When LiBiTiSnO6 (R3, rhombohedral) (2 + 2 superlattice) is calculated with MACE-MPA-0 (machine-learned potential), the volume is 12.3 Å^3/atom.
We ran PET-OMat-S (machine-learned potential) on LuScPBi (P2_1/m, monoclinic) (2 + 2 superlattice) and found that its volume is 23.9 Å^3/atom.
We ran DFT-PBE on Al2InGaP2As2 (R3m, rhombohedral) (2 + 2 superlattice) and found that its volume is 23.6 Å^3/atom.
When ordered NiSe0.5S0.5 (R3m, rhombohedral) (1 + 1 superlattice) is calculated with DFT-r2SCAN, the volume is 14.7 Å^3/atom.
We ran DFT-PBEsol on KTlPb2I6 (C2/m) (2 + 2 superlattice) and found that its volume is 40.3 Å^3/atom.
As measured, HfV2 (Fd-3m) has a volume of 16.80 Å³/atom (diffraction). When C15 HfV2 (Fd-3m, cubic) is calculated with DFT-PBEsol, the volume is 15.7 Å^3/atom.
As measured, HfN (Fm-3m) has a volume of 11.53 Å³/atom (diffraction). We ran MACE-MPA-0 (machine-learned potential) on hafnium(III) nitride (HfN) (P6_3/mmc, hexagonal) and found that its volume is 11.7 Å^3/atom.
When Ti (P63/mmc) is measured, the volume is 17.64 Å³/atom (diffraction). We ran DFT-PBE on α-titanium (P6_3/mmc, hexagonal) and found that its volume is 17.4 Å^3/atom.
We ran MACE-MPA-0 (machine-learned potential) on FePdNi2 (Pmm2, orthorhombic) and found that its volume is 12.4 Å^3/atom.
We ran LAK on PbSnSSe (P4/mmm, tetragonal) and found that its volume is 29.0 Å^3/atom.
We ran DFT (LDA) on zinc-blende Si0.5Ge0.5 (F-43m, cubic) (1 + 1 superlattice) and found that its volume is 21.1 Å^3/atom.
When AlPO4 (P3121) is measured, the volume is 12.89 Å³/atom (diffraction). When low-cristobalite aluminium orthophosphate is calculated with DFT (LDA), the volume is 14.3 Å^3/atom.